We ran DFT-r2SCAN on LiZnF3 [Pm-3m] and found that its softest optical mode frequency at q = 0 (negative if unstable) is -195.2 1/cm, its mean high-frequency relative permittivity is 3.155, its long-wavelength index of refraction (isotropic average) is 1.776 and its optical anisotropy Δn (ne − no) is 0.000.
When orthorhombic La2TiO5 ((010) plane strained biaxially by +2%, remaining dimensions unchanged) is calculated with DFT-r2SCAN, the calculated bandgap is 3.78 eV.
We ran DFT-PBE on Pt5Ga3 [Cmmm, #65] (pressurized to 15 GPa) and found that its DOS within ~0.2 eV of EF is 0.329 states/eV per atom.
We ran DFT-PBE on YScN2 [P4/mmm, #123] (+1.6% uniaxial deformation along [110]) and found that its softest optical mode frequency at q = 0 (negative if unstable) is -204.3 1/cm.
When HfZrN2 [C2/m, #12] is calculated with DFT-PBEsol, the enthalpy of formation is -1.94 eV per atom.
When a two-dimensional crystal of ZrSSe is calculated with DFT-PBE, the calculated Eg (direct) is 1.153 eV.
When enargite Cu3AsS4 (biaxially strained by -0.75% in the (001) plane) is calculated with vdW-DF2, the E(ε) − E(0) is 0.766 meV per atom and the mean in-plane stress (negative in compression) is -0.846 GPa.
When rutile FeF2 [P42/mnm] (-0.5% uniaxial strain along [001]) is calculated with r2SCAN0, the calculated bandgap is 4.65 eV.
Experimentally, unstrained Fe1.5Co1.5Si (alloy, Fm-3m) has a saturation moment per atom of 1.405 μB (1.8 K, SQUID magnetometry). When Fe3Co3Si2 [R3m] (-1% biaxial strain in the (0001) plane) is calculated with DFT (LDA), the net magnetization is 1.19 μ_B/atom.
When SnGe2SiO8 [C2/m, #12] (-0.5% uniaxial deformation along [001]) is calculated with PBE+D3(BJ), the hole effective mass (harmonic mean over directions) is 1.454 m0.
We ran PBE+D3(BJ) on AuAlNBr [R3m] and found that its ρ is 6.605 g/cm³, its mean NN distance is 2.127 Å, its unit-cell edge length a is 3.807 Å, its c is 19.10 Å and its average of the 3 shortest interatomic distances from the Au site is 2.205 Å.
We ran rev-vdW-DF2 on AsTe [Fm-3m] (+0.5% biaxial strain in the (001) plane) and found that its V/N is 27.0 Å³/atom.
When KLaAsCl [R3m] is calculated with DFT-PBEsol (remark: doubtful), the hole effective mass (harmonic mean over directions) is 2.718 m0.
We ran LDA (VWN) on Ti2InC MAX phase (pressurized to 12 GPa) and found that its DOS within ~0.2 eV of EF is 0.298 states/eV per atom.
When LiGaO2 [Pna21, #33] (-1% uniaxial deformation along [010]) is calculated with DFT-PBEsol, the conduction-band effective mass is 0.40 m0.
When Pt3Pd4NiSi8 [Pm, #6] (-3% uniaxial deformation along [100]) is calculated with MACE-MPA-0 (machine-learned potential), the V/N is 14.5 Å³/atom.